* tetragonal Cd$_2$HgSSe$_2$ (I$\bar{4}$m2), (100) surface plane, 8.5 Å thick: hybrid DFT (HSE06) ionization energy 6.1 eV
* orthorhombic Cs$_2$Se (cesium selenide) (Fdd2), (010) surface plane, 14.4 Å thick: DFT-LDA ionization energy 2.9 eV
* SnGeSe$_2$, neutral germanium vacancy (site 1 of 2) in a sheet, supercell of 32 atoms: hybrid DFT (HSE06) (remark: doubtful: the k-mesh, or the interpolation on it, may be too coarse) ionization energy 4.8 eV
* rhombohedral Na$_3$LaCl$_6$ (sodium lanthanum chloride) (R$\bar{3}$), (10$\bar{1}$0) surface plane, 8.1 Å thick: r2SCAN+rVV10 ionization energy 7.1 eV
* monoclinic CdSbSe$_2$I (C2/m), (100) surface plane, 13.5 Å thick: rev-vdW-DF2 ionization energy 5.3 eV
* orthorhombic CdZnSe$_2$ (cadmium zinc selenide) (Pmn2$_1$), (100) surface plane, 6.2 Å thick: optPBE-vdW ionization energy 6.0 eV
* rhombohedral Ba$_2$AuO$_2$Br (R$\bar{3}$m), (11$\bar{2}$0) surface plane, 6.4 Å thick: r2SCAN+D4 ionization energy 3.6 eV
* cubic Rb$_2$ReCl$_6$ (rubidium rhenium chloride) (Fm$\bar{3}$m), (111) surface plane, 11.5 Å thick: DFT (PBEsol) (remark: not the ground state) ionization energy 5.2 eV
* monoclinic BeCdHgTe$_3$ (beryllium cadmium mercury telluride) (Cm), (010) surface plane, 4.3 Å thick: hybrid DFT (HSE06) ionization energy 5.8 eV
* rhombohedral GaAl$_4$AsSb$_4$ (R3m), (11$\bar{2}$0) surface plane, 6.4 Å thick: vdW-DF-cx ionization energy 5.1 eV
* monoclinic La$_3$NPBi (P2$_1$/m), (010) surface plane, 8.6 Å thick: hybrid DFT (HSE06) ionization energy 3.2 eV
* hexagonal GeS (P6$_3$mc), two-dimensional crystal, 3 layers thick: HISS (remark: doubtful) ionization energy 7.0 eV; vs lab value: GeS (orthorhombic layered, Pnma): ionisation energy 5.74 eV (XPS)
* monoclinic MgBiS$_2$Br (C2/m), (100) surface plane, 18.9 Å thick: rMS-RPBEl ionization energy 5.3 eV
* orthorhombic Ag$_2$ClBr (Fmm2), (010) surface plane, 5.9 Å thick: MGGAC ionization energy 6.4 eV
* monoclinic Ba$_3$MoO$_6$ (barium molybdenum oxide) (C2/m), (010) surface plane, 6.0 Å thick: DFT (PBEsol) ionization energy 4.4 eV
* Hf2S3Te (C2/m), sheet, 3 layers: HISS+SOC (remark: doubtful: this k-mesh is coarse for a metal) ionization energy 5.6 eV
* orthorhombic La$_2$WN$_4$ (lanthanum tungsten nitride) (Fddd), (010) surface plane, 13.3 Å thick: HISS ionization energy 5.1 eV
* RhTeCl, two-dimensional crystal: DFT (r2SCAN) ionization energy 5.8 eV
* tetragonal Rb$_2$NiBr$_4$Cl$_2$ (I4/mmm), (101) surface plane, 5.8 Å thick: hybrid DFT (HSE06) (remark: doubtful: this k-mesh is coarse for a metal) ionization energy 6.7 eV
* NaO (Cmce), (110) surface, 10.7 Å film: DFT (r2SCAN) ionization energy 3.4 eV
* monoclinic Bi$_3$GaO$_6$ (bismuth gallium oxide) (P2$_1$/c), (001) surface plane, 16.2 Å thick: hybrid DFT (HSE06) (remark: doubtful: the cells may differ in a second way, such as a distortion that only some of them made, so their differences needn't come from the stated change) ionization energy 5.5 eV
* Ba-In-Bi compound Ba$_3$In$_2$Bi$_4$, film with its surfaces parallel to the (010) planes, film thickness ~7 Å, plane indexed on the ordered lattice, Ga replacing the outermost In atoms: DFT (PBEsol) ionization energy 3.4 eV
* trigonal SbSeCl (P3m1), two-dimensional crystal, 2 layers thick: TASK (remark: doubtful) ionization energy 5.0 eV
* trigonal MgCd$_3$SeTe$_3$ (P3m1), (11$\bar{2}$0) surface plane, 4.5 Å thick: DFT (r2SCAN) ionization energy 6.0 eV
* CdGaAsS (R3m), (11-20) surface, 4.0 Å film: hybrid DFT (HSE06) ionization energy 6.2 eV
* Ga3AlN4 (R3m), (11-20) surface, 7.9 Å film: DFT (PBEsol) ionization energy 5.7 eV
* monoclinic Cd$_4$S$_3$Se (C2/m), (010) surface plane, 9.6 Å thick: hybrid DFT (HSE06) ionization energy 5.3 eV
* orthorhombic Cd$_2$HgSeTe$_2$ (Cmc2$_1$), (010) surface plane, 11.7 Å thick: PBEsol+D3 ionization energy 5.4 eV
* hexagonal RbAlPH (P6$_3$mc), (11$\bar{2}$0) surface plane, 9.9 Å thick: hybrid DFT (HSE06) ionization energy 3.8 eV
* InGaAs$_2$ (indium gallium arsenide), film with its surfaces parallel to the (110) planes, about 8 Å thick, with phosphorus in place of the outermost arsenic: DFT (PBEsol) ionization energy 5.2 eV
* AsSe$_2$, two-dimensional crystal: mBEEF ionization energy 5.5 eV
* monoclinic SrBiBS$_4$ (C2/m), (110) surface plane, 11.2 Å thick: WC ionization energy 5.4 eV